{"compound": "rubidium thallium scandium chloride (Rb2TlScCl6)", "space_group": "P4/mmm", "method": "DFT-PBEsol", "volume [Å³/atom]": 32.1}
{"compound": "C2N4O4S3", "space_group": "C2/c", "system": "at 3 GPa", "method": "MACE-MPA-0+D3(BJ) (machine-learned potential)", "volume [Å³/atom]": 13.7, "experiment": "C2N4O4S3 (C2/c) at ambient pressure: volume 15.61 Å³/atom (293 K, diffraction)"}
{"compound": "molybdenum tungsten nickel silicide (MoW3NiSi7)", "space_group": "Pmm2", "method": "DFT-r2SCAN", "volume [Å³/atom]": 15.4}
{"compound": "In3GaPAs3", "space_group": "Cm", "system": "+2% biaxial strain in the (001) plane", "method": "DFT-r2SCAN", "volume [Å³/atom]": 26.9}
{"compound": "Mn2Ga2AlIn", "space_group": "Amm2", "method": "DFT-r2SCAN", "remark": "doubtful", "volume [Å³/atom]": 17.7}
{"compound": "hexagonal strontium nickelate", "system": "+0.8% biaxial strain in the (11-20) plane", "method": "DFT-r2SCAN", "volume [Å³/atom]": 12.0}
{"compound": "molybdenum chromium aluminum carbide (MoCr3Al2C2)", "space_group": "P3m1", "method": "PET-OMat-S (machine-learned potential)", "volume [Å³/atom]": 11.7}
{"compound": "Y3NiAl3Ge2", "space_group": "P-62m", "method": "DFT (LDA)", "volume [Å³/atom]": 18.3, "experiment": "volume 19.31 Å³/atom (diffraction)"}
{"compound": "Ca2LaPt2PdPb3", "space_group": "Amm2", "method": "DFT-r2SCAN", "volume [Å³/atom]": 23.9}
{"compound": "Sn4SeS3", "space_group": "Cm", "system": "Cm order with 50% unlike pairs", "method": "rev-vdW-DF2", "volume [Å³/atom]": 25.0}
{"compound": "strontium copper oxide (Sr2Cu2O5)", "space_group": "Pbam", "system": "+2.4% uniaxial strain along [100]", "method": "HSEsol", "volume [Å³/atom]": 12.0}
{"compound": "Ga2Al3AsSb4", "space_group": "Cm", "method": "DFT-r2SCAN", "volume [Å³/atom]": 27.9}
{"compound": "Ba2Y2Ge2O", "space_group": "I4/mmm", "method": "DFT-r2SCAN", "volume [Å³/atom]": 27.6}
{"compound": "stannic selenide", "space_group": "Pbcn", "method": "DFT-PBEsol", "volume [Å³/atom]": 28.1, "experiment": "SnSe2 (P-3m1): volume 25.74 Å³/atom (diffraction)"}
{"compound": "tungsten hemicarbide", "space_group": "P-31m", "system": "-2% biaxial strain in the (11-20) plane", "method": "DFT-r2SCAN", "volume [Å³/atom]": 12.2}
{"compound": "C8H18N4O6", "space_group": "P21/c", "system": "at 1 GPa", "method": "r²SCAN+rVV10", "volume [Å³/atom]": 7.6, "experiment": "C8H18N4O6 (P21/c) at ambient pressure: volume 9.10 Å³/atom (300 K, diffraction)"}
{"compound": "Fr2AsOF5", "space_group": "I4mm", "system": "-0.8% uniaxial strain along [110]", "method": "DFT-r2SCAN", "volume [Å³/atom]": 21.8}
{"compound": "beta-plumbic oxide", "space_group": "P42/mnm", "method": "DFT-PBEsol", "volume [Å³/atom]": 14.2, "experiment": "volume 13.87 Å³/atom (diffraction)"}
{"compound": "carbon dioxide", "space_group": "Pnma", "system": "at 1 GPa", "method": "r²SCAN+D4", "volume [Å³/atom]": 12.7, "experiment": "CO2 (Pa-3) at ambient pressure: volume 14.82 Å³/atom (150 K, diffraction)"}
{"compound": "sodium aluminum arsenide (NaAlAs)", "space_group": "C2/m", "method": "PET-MAD-S 1.6 (machine-learned potential)", "volume [Å³/atom]": 22.1}
{"compound": "SnMn4Se2Te3", "space_group": "I-4m2", "method": "MACE-MPA-0 (machine-learned potential)", "volume [Å³/atom]": 31.8}
{"compound": "chromium vanadium hafnium nitride (CrVHfN3)", "space_group": "P3m1", "method": "DFT-PBEsol", "volume [Å³/atom]": 9.5}
{"compound": "manganese rhodium cobalt silicide (MnRhCoSi)", "space_group": "F-43m", "system": "-3% biaxial strain in the (001) plane", "method": "DFT-PBEsol", "volume [Å³/atom]": 11.8}
{"compound": "intermetallic MnFe5Co2", "space_group": "Pmmm", "method": "DFT-PBEsol", "volume [Å³/atom]": 10.9}